Calculated properties

compound, space group, system, method, remark, result, observed
rhombohedral Sb2Se3, R-3m, "Sb migration by the vacancy mechanism, charge: 3, path: the easiest that leads in all three directions", r²SCAN+rVV10 on a learned potential's paths, -, migration barrier in all three directions 1.70 eV, -
MgBeSn2As4, I-4, "Sb_Sn center, 2b position, fractional coordinates 0, 0, 0.5", r²SCAN+rVV10 with HSE06 band edges, -, zero phonon line (hole capture at charge 0) 1.11 eV; relaxation energy (hole capture at charge 0) 0.17 eV; mean phonon energy (hole capture at charge 0) 26 meV; lower bound on the Huang Rhys factor (hole capture at charge 0) 6.6; classical barrier to nonradiative capture (hole capture at charge 0) 1.29 eV; emission peak if radiative (hole capture at charge 0) 0.94 eV, -
Ba2Ge (100) surface, Pnma, "Ba-terminated, with Ba and 2 Ge beneath", DFT-r2SCAN, "The ionisation energy lies outside the usual range, so it may be wrong", tensile surface stress averaged over directions 1.1 N/m, -
BaSe3, P-421m, H_i center, r²SCAN+rVV10 with HSE06 band edges, further charges may be stable, zero phonon line (electron capture at charge 0) 0.96 eV; relaxation energy (electron capture at charge 0) 0.82 eV, -
Zn2SiO4, R-3, -, DFT-r2SCAN, -, formation energy -2.26 eV per atom, "formation enthalpy = -1636.5 kJ/mol (willemite, 298 K)"
Ba2Mn3Sb2O2, I4/mmm, dilute solid solution of magnesium, DFT-r2SCAN, it replaces Mn, heat of solution at saturation 0.68 eV; change of volume 0.2 Å³ per solute atom, -
ordered Hf0.75Zr0.25O2, I-42m, Al_Zr center, r²SCAN with HSE06 band edges, -, zero phonon line (electron capture at charge 0) 5.18 eV; relaxation energy (electron capture at charge 0) 1.89 eV; mean phonon energy (electron capture at charge 0) 49 meV; lower bound on the Huang Rhys factor (electron capture at charge 0) 38.4; classical barrier to nonradiative capture (electron capture at charge 0) 1.43 eV; emission peak if radiative (electron capture at charge 0) 3.29 eV, -
C9H9NNaO7PS, P-1, -, DFT-HSE06, -, calculated layer band gap 2.91 eV, -
CH3NH3AsO2·H2O, P21, "(001) surface, ending in H (out of 3 H) over O, from the bulk band edges", r²SCAN+rVV10, -, ionization energy 5.45 eV, -
Ca3Ge4, P63/m, interstitial H, r²SCAN with HSE06 band edges, further charges may be stable, transition level above valence band (+1/-1) 0.43 eV; transition level below conduction band (+1/-1) 0.26 eV, -
hexagonal La2O3, P-3m1, (Y_La–O_i) defect complex, PBE0, the host may rearrange around O_i(+2), binding energy (positive if they attract) (Y_La(0) + O_i(+2) → Y_La–O_i(+2)) 0.78 eV, -
Ba5SnTe6, C2/m, In_Sn center, DFT-HSE06, further charges may be stable, transition level above valence band (+1/-1) 0.91 eV; transition level below conduction band (+1/-1) 1.39 eV, -
SrRu2O6, P-31m, -, DFT-r2SCAN, -, magnetic moment 0.00 μB per atom, -
FeSb2, Pnnm, -, DFT-r2SCAN, -, calculated band gap with spin-orbit coupling 0.00 eV, "band gap = 0.03 eV (single crystal, thermally activated resistivity)"
La4IrO7 (010) surface, C2/m, "La4IrO7-terminated, with La4IrO7 beneath", DFT-r2SCAN, -, outer atoms move out from slab middle (La) -0.06 Å; outer atoms move out from slab middle (Ir) 0.12 Å, -
ordered Hg0.75Cd0.25Te (100) surface, Pmn21, "HgCdTe2-terminated, with Hg2Te2 beneath and, on the other side, Hg2Te2-terminated, with HgCdTe2 beneath", r²SCAN+rVV10, -, mean surface energy 0.25 J/m²; mean tensile surface stress averaged over directions 0.2 N/m, -
Cs2CdSn3Se8, P212121, "N_Se center, 4a site (0.02, 0.11, 0.74), most favorable growth conditions for the defect", r²SCAN+rVV10 with HSE06 band edges, further charges may be stable, formation energy with Fermi level at valence band top (charge 0) 3.46 eV; formation energy with Fermi level at valence band top (charge -1) 4.47 eV, -
Y3MgRuIr2Zn2 (010) surface, Amm2, "Y-terminated, with Ir beneath", DFT-r2SCAN, -, work function 2.96 eV, -
Ag2Te4O11 (001) surface, P-1, "Ag-terminated, with half a plane of Te and O beneath", DFT-r2SCAN, -, empty surface states below conduction bottom 0.21 eV; tensile surface stress averaged over directions 1.9 N/m, -
Ca5Sn2As6, Pbam, "V_Ca center, Wyckoff position 4g (0.13, 0.57, 0)", r²SCAN+rVV10 with HSE06 band edges, -, transition level above valence band (0/-1) 0.01 eV; transition level below conduction band (0/-1) 0.79 eV; transition level above valence band (-1/-2) 0.05 eV; transition level below conduction band (-1/-2) 0.75 eV, -
UMoC2 (100) surface, Pnma, "UMo-terminated, with C beneath", DFT-r2SCAN, -, surface energy 3.24 J/m², -
orthorhombic-I HfO2, Pbca, "interstitial Li, in the growth that favours it most", r²SCAN with HSE06 band edges, -, formation energy with Fermi level at valence band top (charge +1) -2.81 eV, -
ZnFeIrO6 (0001) surface, P-31c, "terminated by 3 O, with FeIr beneath, from the bulk band edges", DFT-HSE06, -, electron affinity 6.93 eV, -
C, Fd-3m, (O_C–O_C) defect complex, DFT-HSE06, another spin is within 0.1 eV, net spin moment (charge 0) 0 μB, -
SrAgP, P63/mmc, "C_P center, at the allowed chemical potentials that minimize its formation energy", r²SCAN with HSE06 band edges, -, formation energy with Fermi level in mid gap 2.88 eV, -
SrAu3Ge (100) surface, P4/nmm, "terminated by half a plane of SrAuGe, with 2 Au beneath", DFT-r2SCAN, -, outer atoms move out from slab middle (Ge) 0.09 Å; outer atoms move out from slab middle (Sr) -0.24 Å; outer atoms move out from slab middle (Au) -0.23 Å, -
Mg2HfO4, C2/m, "N on O's site, site 4i at 0.45 0 0.21", DFT-HSE06, -, transition level above valence band (+1/0) 1.00 eV; transition level below conduction band (+1/0) 4.48 eV; transition level above valence band (0/-1) 2.33 eV; transition level below conduction band (0/-1) 3.15 eV, -
Mg5ZnO6, C2/m, "N on O's site, site 4i at 0.25 0 0.75", r²SCAN with HSE06 band edges, -, emission width at 300 K (electron capture at charge 0) 0.71 eV, -
SrNb2O6 (010) surface, C2/m, "SrNb2O6-terminated, with SrNb2O6 beneath, from the bulk band edges", DFT-r2SCAN, -, electron affinity 2.88 eV, -
pentlandite-type Co8RhS8 (110) surface, -, "terminated by half a plane of Co4S4, with Co4RhS4 beneath", DFT-r2SCAN, -, moment within spheres of topmost atoms (Co) 1.56 μB, -
BaAl2Ge2O8 feldspar, -, "Ge_Al center, 8f site at (0.08, 0.13, 0.53)", DD-RSH-CAM, -, transition level above valence band (+1/-1) 7.00 eV; transition level below conduction band (+1/-1) 1.57 eV, -
Mg2InSbO6 (11-20) surface, R3, "O-terminated, with O and O beneath, from the bulk band edges", DFT-HSE06, -, ionization energy 8.74 eV, -